DFT (LDA) gives CN2V6 (space group No. 162) (on the lattice of Ta6CN2) a density of states N(E) averaged over approximately EF ± 0.2 eV of 0.776 states/eV per atom.
BEEF-vdW gives Gd2BiO2 (space group I4/mmm) (+0.5% uniaxial strain along [001]) a magnetic moment per atom of 2.79 Bohr magnetons per atom.
WC gives Al4LaZr5 (space group No. 123) a density of states N(E) averaged over approximately EF ± 0.2 eV of 0.798 states/eV per atom.
MS1 predicts that Na2O4Pd3 (space group No. 71) (remark: doubtful: the cell isn't fully relaxed) has a cell volume per atom of 12.3 Å^3/atom.
DFT-PBEsol predicts that ordered ScIn0.75Ga0.25O3 (space group No. 2) has a frequency of the lowest Γ-point optical mode (negative values denote imaginary frequencies) of -84.35 cm^-1, a direction-averaged optical dielectric constant of 4.973 and a n_avg (long-wavelength limit, mean over directions) of 2.230.
SOGGA11-X predicts that FeTaO4 (space group F222) has a max. atomic spin moment ms of 4.263 μ_B. Measurements on FeTaO4 (P42/mnm) find an ordered moment of 2.96 μB (for Fe, 77 K).
MS2 predicts that ordered AlAs0.5Sb0.5 (space group No. 115) (-1% uniaxial strain along [110]) has a strain energy of 0.561 meV atom⁻¹ and a uniaxial stress σ (positive in tension) of -0.678 GPa.
DFT-PBEsol gives Ag2BaPb2 (space group No. 139) a theoretical density of 9.100 g/cm^3, an average nearest-neighbor distance of 3.017 Å, an a-axis lattice constant of 4.879 Å, a c of 11.77 Å and an average nearest-neighbor distance at the 5-coordinate Pb site of 2.867 Å.
optB88-vdW predicts that Hf3Te2 (space group No. 139) (+1.5% biaxial strain in the (001) plane) has a density of states N(E) averaged over approximately EF ± 0.2 eV of 0.589 states/eV per atom, a strain energy of 7.115 meV atom⁻¹ and a mean biaxial stress (tension positive) of 2.910 GPa.
DFT-HSE06 predicts that HInO2 (space group R3m) has a computed Eg of 3.86 eV. In experiments on HInO2 (Pmn21), the optical gap is 3.7 eV (at an unstated temperature, by diffuse reflectance, on a powder).
DFT-PBEsol predicts that ScSe2Zn (space group No. 123) has a cell volume per atom of 19.6 Å^3/atom.
SG4 gives AlB3N4 (space group No. 115) (+3.6% biaxial strain in the (001) plane) a cell volume per atom of 7.2 Å^3/atom.